First-principles data

compound, space group, system, method, remark, result, observed
Hf2RuAl3, P63/mmc, "under uniaxial strain of +3.6% in the [11-20] direction, other dimensions fixed", HSEsol, -, "density of states within about 0.4 eV of the Fermi level 0.534 states/eV per atom; energy relative to the unstrained cell 15.81 meV/atom; uniaxial stress, positive in tension 8.402 GPa", -
Ni2In-type Mn2Sn, P63/mmc, spins ferromagnetic, r2SCAN, -, density of states within about 0.4 eV of the Fermi level 0.618 states/eV per atom; spin polarisation near the Fermi level -50.54 %; largest spin moment on one atom 3.525 μB, -
YMn3Ga9, C2/m, -1.5% uniaxial strain along [001], r2SCAN, -, density of states within about 0.4 eV of the Fermi level 0.421 states/eV per atom; spin polarisation near the Fermi level -24.18 %; largest spin moment on one atom 3.198 μB, -
PtAg, Pmmn, -, PBEsol, -, density of states within about 0.4 eV of the Fermi level 0.485 states/eV per atom, -
NbWSe2Te2, P3m1, "(0001) biaxial strain, ε = +0.5%", r2SCAN, "doubtful: the average over energy may be far from the value at the Fermi level itself, and can even change the other way", density of states within about 0.4 eV of the Fermi level 0.439 states/eV per atom, -
MnCo3Ga2, P-3m1, pressurized to 6 GPa, optB88-vdW, -, density of states within about 0.4 eV of the Fermi level 0.614 states/eV per atom; spin polarisation near the Fermi level 41.95 %; largest spin moment on one atom 2.801 μB, -
Hf2MnPt9, P4/mmm, magnetic moments reversed on every other (100) plane, HSE06, -, density of states within about 0.4 eV of the Fermi level 0.424 states/eV per atom; largest spin moment on one atom 4.460 μB, -
Li3InSc8Ni4, I4/mmm, -, r2SCAN, -, density of states within about 0.4 eV of the Fermi level 0.715 states/eV per atom, -
ordered Ta1.25Nb0.75MnIn, I4mm, pressurized to 5 GPa, r2SCAN, -, density of states within about 0.4 eV of the Fermi level 0.626 states/eV per atom, -
TaNb6WC4, P3m1, "(0001) biaxial strain, ε = -0.5%", r²SCAN+SOC, -, density of states within about 0.4 eV of the Fermi level 0.372 states/eV per atom, -
PtPdV6Si4, Pm, -, HSE12s, -, density of states within about 0.4 eV of the Fermi level 0.418 states/eV per atom, -
UIr6Ge6, P6/mmm, -, PBEsol, not the ground state; doubtful, density of states within about 0.4 eV of the Fermi level 0.713 states/eV per atom; largest spin moment on one atom 1.778 μB, -
Hf4Ni4BiSb3, Fmm2, -, rVV10, -, density of states within about 0.4 eV of the Fermi level 0.653 states/eV per atom, -
Fe6C3N2, R-3m, at 2 GPa, MGGAC, -, density of states within about 0.4 eV of the Fermi level 0.782 states/eV per atom, -
ordered Mg1.5Zn0.25Cd0.25CoSi, Cm, -, LDA, -, density of states within about 0.4 eV of the Fermi level 0.347 states/eV per atom, -
Cu9In2Ge, P4/mmm, "(110) biaxial strain, ε = +2%", HSE06, -, "density of states within about 0.4 eV of the Fermi level 0.262 states/eV per atom; energy relative to the unstrained cell 6.688 meV/atom; mean in-plane stress, positive in tension 3.679 GPa", -
Mn2PdAl3, P4/mmm, magnetic moments reversed on every other (100) plane, r2SCAN, -, density of states within about 0.4 eV of the Fermi level 0.420 states/eV per atom; largest spin moment on one atom 2.654 μB, -
L10 PtFe, P4/mmm, "(001) biaxial strain, ε = +0.8%", PBEsol, not the ground state, "density of states within about 0.4 eV of the Fermi level 1.167 states/eV per atom; largest spin moment on one atom 2.924 μB; energy relative to the unstrained cell 1.398 meV/atom; mean in-plane stress, positive in tension 2.540 GPa", "PtFe (P4/mmm): ordered moment 2.8 μB (for Fe, by neutron diffraction, on a bulk sample)"
TaTi3Se6Te2, P-6m2, -, OFR2, -, density of states within about 0.4 eV of the Fermi level 0.648 states/eV per atom, -
As2WTe3, P-3m1, -, LDA, -, density of states within about 0.4 eV of the Fermi level 0.526 states/eV per atom, -
CuRh5Al9, R3, -, LDA, -, density of states within about 0.4 eV of the Fermi level 0.433 states/eV per atom, -
MnFePt2Ni2, P2, -, r2SCAN, -, density of states within about 0.4 eV of the Fermi level 0.971 states/eV per atom; largest spin moment on one atom 3.602 μB, -
TiSn2Te6, R-3, R-3 order with 67% unlike pairs, LDA, -, density of states within about 0.4 eV of the Fermi level 0.720 states/eV per atom, -
Mg4Co8Al3Si, Pm-3m, -, PBEsol, doubtful, density of states within about 0.4 eV of the Fermi level 0.813 states/eV per atom, -